Ti3VO8 [P-4m2, No. 115] / LDA / magnetization M: 0.08 Bohr magnetons per atom
CoZnTe2 [P3m1, No. 156], (11-20) plane strained biaxially by -0.75% / PBE / magnetization M: 0.50 Bohr magnetons per atom
Heusler MnNi2Sn [Fm-3m, No. 225] / TPSS / magnetization M: 1.04 Bohr magnetons per atom; vs experimental value: saturation moment per atom = 1.05 μB (L21, spontaneous magnetisation at 4.2 or 5 K)
Mn3GeO4 [Cm], +2% uniaxial strain along [010] / rev-vdW-DF2 / magnetization M: 1.67 Bohr magnetons per atom
NiFe [C2/m, No. 12], uniaxial [010] strain of +3% / PW91 / magnetization M: 1.60 Bohr magnetons per atom; vs experimental value: unstrained Fe0.5Ni0.5 (alloy, Fm-3m): saturation moment per atom = 1.56 μB (single crystal, 300 K, disordered, volume magnetization)
Li2CoNiO4 [I-4m2] / PBE / magnetization M: 0.10 Bohr magnetons per atom
CoAg2Cu [Pmm2, No. 25], at a pressure of 12 GPa / WC / magnetization M: 0.38 Bohr magnetons per atom
Nb2WCrN4 [Pmm2, No. 25] / optB88-vdW / magnetization M: 0.14 Bohr magnetons per atom
Mo3ReS8 [P-6m2, No. 187], (0001) plane strained biaxially by +1% / PBE+D3(BJ) / magnetization M: 0.04 Bohr magnetons per atom
Rb2V2O5F2 [C2/c] / PBE+U / magnetization M: 0.00 Bohr magnetons per atom
FeCoNi [I4mm], -1% biaxial strain in the (100) plane / LDA / magnetization M: 1.55 Bohr magnetons per atom; vs experimental value: unstrained Fe0.3333Co0.3333Ni0.3333 (alloy, Fm-3m): saturation moment per atom = 1.7 μB (5 K, SQUID magnetometry)
SnReS4 [P3m1, No. 156], at a pressure of 1.5 GPa / vdW-DF2 / magnetization M: 0.14 Bohr magnetons per atom